Task: estimate the r2SCAN result for Ag2 Cu1 Mn3 (space group Pm).
Answer: calculated energy band gap 0.00 eV

Task: estimate the r2SCAN result for Au6 In1 (space group R-3) (5 GPa).
Answer: volume per atom 17.6 A^3/atom

Experimentally, U3Sb4 (I-43d) has a volume of 27.02 Å³/atom (diffraction).
Q: What does PBEsol give for Th3P4-type U3Sb4?
A: The volume per atom is 25.6 A^3/atom.

Task: estimate the HSE06 result for In1 K1 Se2 (space group R-3m).
Answer: second-order elastic constant C13 21.56 GPa, second-order elastic constant C33 66.68 GPa, second-order elastic constant C44 20.54 GPa, Voigt-Reuss-Hill Poisson ratio ν_VRH 0.279, longitudinal sound velocity vl (polycrystalline) 3.789 km/s and polycrystalline shear wave velocity 2.099 km/s

Q: What does r2SCAN give for La2 Mg1 N3 (space group Immm)?
A: The DOS near EF (about ±0.2 eV) is 0.869 states/eV per atom.

Q: What does r²SCAN+D3(BJ) give for sudovikovite (platinum diselenide) (+1.12% shear deformation between [1-100] and [11-20])?
A: The avg. NN distance rNN is 2.509 Å, the shortest Se nearest-neighbour distance is 2.509 Å and the d_max from Se to its first coordination shell is 2.519 Å.

Task: estimate the PBEsol result for Mn1 Pd8 Pt2 (space group C2/m) (spin-polarized, FM).
Answer: K0 210 GPa

Task: estimate the AM05 result for K2NiF4-type strontium orthostannate (space group I4/mmm) (3 GPa).
Answer: average electron effective mass 0.36 mₑ